Sr2GeN2 (Cmce) by DFT-r2SCAN → bulk modulus 67 GPa
2H-LiNbS2 by DFT-r2SCAN → shear modulus 62 GPa, Young's modulus 149 GPa
ordered Mg0.5Hg0.25Cd0.25Te (I-42m, No. 121), neutral Cd-site vacancy by r2SCAN+rVV10 → change of the net moment by a vacancy 0.00 μB
CaLa5S8 (I-4, No. 82) by DFT-r2SCAN → shear modulus 34 GPa, Young's modulus 87 GPa
HfO6Ti2 (C2/m, No. 12) by DFT-HSE06 → calculated least direct gap 4.89 eV
t-barium tetrafluorostannate by r2SCAN+rVV10 → density 5.47 g/cm³, energy above competing phases -39 meV/atom, cohesive energy 4.90 eV/atom [observed: density 5.15 g/cm³ (tetragonal, X-ray density)]
I8PbTl6 (Fm-3m, No. 225) by DFT-HSE06 → calculated least direct gap 2.66 eV, calculated band gap with spin-orbit coupling 2.28 eV
Al4C4Zr (P-3m1, No. 164) by DFT-r2SCAN → energy of the cheapest swap of two unlike atoms 3.08 eV
InY3 (P6_3/mmc, No. 194) by DFT-PBEsol → net moment 0.00 μB per atom
Nb4NiSe8 (P6_3/mmc, No. 194), neutral Se-site vacancy by r2SCAN+rVV10 → change of the net moment by a vacancy -0.42 μB
Br6La3NbO4 (P6_3/m, No. 176) by G₀W₀@r2SCAN → calculated band gap by G0W0 4.47 eV
Al5Rh4Ta (P4/mmm, No. 123) by DFT-r2SCAN → shear modulus 109 GPa, Young's modulus 277 GPa
Na2SiTeO6 (R3) by DFT-r2SCAN → shear modulus 56 GPa, Young's modulus 143 GPa
B2La3N3Ni2 (I4/mmm, No. 139) by r2SCAN, at 300 K with vibrations → volume at 300 K with vibrations by r2SCAN 14.23 Å³ per atom [observed: volume 14.38 Å³/atom (diffraction)]
pyrochlore terbium stannate, (110)-oriented surface by DFT-r2SCAN → surface energy 2.17 J/m²
BaAl(BO3)F2 (P-62c) by r2SCAN+rVV10 → density 4.55 g/cm³, energy above competing phases -20 meV/atom, cohesive energy 6.33 eV/atom